## gold (Au) (No. 225), at 7.5 GPa
RPBE results
average volume per atom: 17.8 Å3/atom
experiment: Au (Fm-3m) at ambient pressure: volume = 16.96 Å³/atom (diffraction)

## KYSn<sub>2</sub>O<sub>6</sub> (No. 123)
TPSS results
m<sub>h</sub>* (harmonic average over directions): 1.611 m₀

## ScMn<sub>2</sub>Sb<sub>2</sub> (No. 164), biaxially strained by +2.4% in the (0001) plane, cell otherwise fixed
PW91 results
density of electronic states g(E) within roughly 0.2 eV on either side of the Fermi level: 0.819 states/eV per atom
largest local spin magnetic moment μ<sub>spin</sub>: 3.380 μ_B

## ordered Sr<sub>3</sub>Si<sub>0.5</sub>Ge<sub>0.5</sub>O (No. 44)
PBE+D3 results
calculated smallest direct gap: 0.147 eV

## ordered Ga<sub>0.5</sub>Al<sub>0.5</sub>P (No. 115), +2% isotropic strain within the (001) plane
PBE results
perpendicular strain ε<sub>⊥</sub> along the (001) normal: -1.834 %

## NiAs-type CrTe (P63/mmc)
r2SCAN results
density of electronic states g(E) within roughly 0.2 eV on either side of the Fermi level: 0.352 states/eV per atom
degree of spin polarisation around E<sub>F</sub>: 98.36 %
largest local spin magnetic moment μ<sub>spin</sub>: 3.847 μ_B
experiment: ordered moment = 2.45 μB (NiAs type, for Cr)

## Ga<sub>4</sub>SiO<sub>8</sub> (No. 12), at 1.5 GPa
mBJ results
remark: doubtful
m<sub>h</sub>* (harmonic average over directions): 5.385 m₀

## MnPS3, sheet
HSEsol results
net magnetic moment μ: 0.20 μ_B/atom

## CoNiGeSi (No. 4), -1.6% isotropic strain within the (001) plane
PBE results
density of electronic states g(E) within roughly 0.2 eV on either side of the Fermi level: 0.436 states/eV per atom
energy difference ΔE with respect to the unstrained lattice: 4.407 meV per atom
average in-plane stress (tensile positive): -3.895 GPa

## beta-quartz silicon dioxide, -2.4% isotropic strain within the (0001) plane
PBEsol results
average volume per atom: 13.5 Å3/atom
experiment: unstrained SiO2 (P6222): volume = 13.23 Å³/atom (diffraction)

## TaCoW<sub>2</sub> (No. 216), +3% isotropic strain within the (001) plane
SevenNet-0 (machine-learned potential) results
remark: not the ground state
average volume per atom: 15.5 Å3/atom

## Cd2Zn3S4Se (R3m)
PBEsol results
formation energy per atom: -0.69 eV per atom

## TaSbO5 (I4mm)
PBEsol results
CBM effective mass: 0.98 m₀

## cubic BaTiO3 (Pm-3m), -1.6% biaxial strain in the (001) plane
LDA results
calculated E<sub>gap</sub>: 1.74 eV
experiment: unstrained BaTiO3 (Pm-3m): band gap = 3.41 eV (thermal gap from high-temperature equilibrium conductivity (above 600 C), conductivity minimum vs PO2)

## CdZnSSe (Pmm2), +1.6% uniaxial strain along [001], other dimensions held
PBE results
lowest optical-branch frequency at the BZ center (negative for an imaginary mode): 60.85 cm^-1

## ordered In<sub>0.5</sub>Ga<sub>0.5</sub>N (No. 115)
PET-OMAD-S (machine-learned potential) results
average volume per atom: 13.3 Å3/atom